Simulation summary

sperrylite (platinum diarsenide) | r²SCAN | volume: 18.1 Å³ per atom [measured: volume 17.70 Å³/atom (diffraction)]
OsNiNb in Cmcm | r²SCAN+rVV10 | volume: 14.2 Å³ per atom
V72LiGe23N24 in Fmm2 | r²SCAN | volume: 11.8 Å³ per atom
SiAs2Se4 in Cm | rev-vdW-DF2 | volume: 22.4 Å³ per atom
Mo3C2 in R-3c | GGA-PBEsol | volume: 11.5 Å³ per atom
CoTiLiSi in F-43m | r²SCAN+rVV10 | volume: 11.5 Å³ per atom
roquesite (copper indium sulfide) | r²SCANh | volume: 21.2 Å³ per atom [measured: volume 21.20 Å³/atom (diffraction)]
Bi2Si3O9 in P6_3/m | r²SCAN+rVV10 | volume: 13.5 Å³ per atom